{"compound": "ordered Hf0.75Zr0.25O2", "space_group": "P1, #1", "method": "DFT-PBE", "a [Å]": 5.076, "length of lattice vector b [Å]": 5.108, "cell length c [Å]": 5.301, "density [g/cm^3]": 9.117, "mean distance to the closest neighbouring atom [Å]": 2.074}
{"compound": "Ba2CrFeO5", "space_group": "Cc, #9", "method": "PBE+U", "a [Å]": 18.00, "length of lattice vector b [Å]": 5.761, "cell length c [Å]": 5.710, "conventional unit cell angle β [deg]": 107.3}
{"compound": "ordered Cs1.5Rb1.5OBr", "space_group": "Fmmm, #69", "system": "+1.5% biaxial strain in the (001) plane", "method": "PBE+D3", "theoretical energy band gap [eV]": 0.2}
{"compound": "CsMnI3", "space_group": "P6_3/mmc, #194", "method": "DFT-r2SCAN", "a [Å]": 8.286, "cell length c [Å]": 6.946, "density [g/cm^3]": 4.572, "mean distance to the closest neighbouring atom [Å]": 3.156, "shortest Mn–neighbor distance in the first coordination shell [Å]": 2.909, "longest Mn bond length in the first coordination shell [Å]": 2.909, "experiment": "a = 8.19, c = 6.958 Å (diffraction)"}
{"compound": "HfVO4", "space_group": "P2_1, #4", "system": "+1% biaxial strain in the (010) plane", "method": "DFT-PBEsol", "net spin moment [μ_B/atom]": 0.2}
{"compound": "Ta2WGe6", "space_group": "C222, #21", "system": "-1.5% uniaxial strain along [100]", "method": "MACE-MPA-0 (machine-learned potential)", "strain energy per atom [meV atom⁻¹]": 3.238, "σ_uniaxial (tensile > 0) [GPa]": -4.413}
{"compound": "Li2TaAsO6", "space_group": "P4/m, #83", "method": "DFT-HSE06", "theoretical minimum vertical band gap [eV]": 3.068}
{"compound": "NaInSe2", "space_group": "R-3m, #166", "system": "+2.4% uniaxial strain along [1-100], other dimensions held", "method": "DFT-PBEsol", "strain energy per atom [meV atom⁻¹]": 3.353, "σ_uniaxial (tensile > 0) [GPa]": 1.940}
{"compound": "beta-Ge3N4", "space_group": "P6_3/m, #176", "method": "r²SCAN+rVV10", "theoretical energy band gap [eV]": 2.7}
{"compound": "pyrite-type CdS2", "space_group": "Pa-3, #205", "method": "DFT-PBEsol", "a [Å]": 6.286, "density [g/cm^3]": 4.721, "mean distance to the closest neighbouring atom [Å]": 2.277, "shortest Cd–neighbor distance in the first coordination shell [Å]": 2.681, "longest Cd bond length in the first coordination shell [Å]": 2.681, "experiment": "a = 6.303 Å (pyrite)"}
{"compound": "ordered Zr0.5Hf0.5N", "space_group": "P4/mmm, #123", "method": "DFT-PBEsol", "bulk modulus [GPa]": 278}
{"compound": "CsInClBr", "space_group": "P4mm, #99", "method": "MACE-MPA-0 (machine-learned potential)", "atomic volume [Å³ per atom]": 35}
{"compound": "ordered Cd0.25Zn0.75S0.25Se0.75", "space_group": "R3m, #160", "system": "-1% uniaxial strain along [1-100]", "method": "DFT-r2SCAN", "atomic volume [Å³ per atom]": 23}
{"compound": "Zr2CuZnSi4", "space_group": "P-4m2, #115", "method": "PET-OMAD-S (machine-learned potential)", "remark": "without LO-TO splitting", "ω_max(Γ) [cm-1]": 372}
{"compound": "ordered Al0.75Ga0.25N", "space_group": "P3m1, #156", "system": "at 4.5 GPa", "method": "HSE06@PBE", "theoretical energy band gap [eV]": 4.6, "experiment": "Al0.75Ga0.25N (alloy, wurtzite, P63mc): band gap 5.25 eV (film, 300 K, deep-UV photoluminescence)"}
{"compound": "MgSiO3", "space_group": "C2/m, #12", "system": "+2.25% uniaxial strain along [010], other dimensions held", "method": "DFT-PBE", "mean distance to the closest neighbouring atom [Å]": 1.719, "shortest O–neighbor distance in the first coordination shell [Å]": 1.607, "longest O bond length in the first coordination shell [Å]": 1.731}